First-principles data

crystal & symmetry & case & functional & remark & highest zone-center phonon frequency [cm⁻¹] & measured \\
\hline
GeSi & P$\bar{3}$m1 & +4.5% biaxial strain in the (0001) plane & PET-OMAD-S (machine-learned potential) & without LO-TO splitting & 427 & Si0.5Ge0.5 (diamond-type random alloy, Fd-3m): highest zone-centre phonon 490 cm⁻¹ (film, 300 K, Raman scattering) \\
H$_{3}$KNb & Pm$\bar{3}$m & - & PBE & without LO-TO splitting & 1304 & - \\